Crystal & Symmetry & Case & Method & Remark & Highest Γ-point phonon frequency [cm-1] & experiment \\
\hline
CuCoNiAl & F-43m & - & PET-OMat-S (machine-learned potential) & not the ground state; without LO-TO splitting & 315 & - \\
GaInAsBi & R3m & on the lattice of GaInAsSb & PET-MAD-S 1.6 (machine-learned potential) & without LO-TO splitting & 250 & - \\
ordered PbZr$_{0.5}$Ti$_{0.5}$O$_3$ & Amm2 & - & PBEsol & without LO-TO splitting & 786 & - \\
ordered In$_{0.25}$Ga$_{0.75}$Sb$_{0.25}$As$_{0.75}$ & Pmm2 & - & PET-OMAD-S+D3(BJ) (machine-learned potential) & without LO-TO splitting & 266 & - \\
rock-salt AgF & Fm-3m & - & LDA & without LO-TO splitting & 214 & zone-centre TO phonon 5.1 THz, or 170 cm⁻¹ (NaCl structure) \\
beta-ClCu & - & uniaxial strain ∥ [1$\bar{1}$00]: +2% & PET-OMat-S+D3(BJ) (machine-learned potential) & without LO-TO splitting & 276 & unstrained ClCu (F-43m): highest zone-centre phonon 173 cm⁻¹ (single crystal, 80 K, Raman) \\
rocksalt CTi & - & uniaxial strain ∥ [001]: +2% & MACE-MPA-0 (machine-learned potential) & without LO-TO splitting & 462 & - \\
AlN$_4$Sc$_2$Y & C2/m & - & PET-OMat-S (machine-learned potential) & without LO-TO splitting & 651 & - \\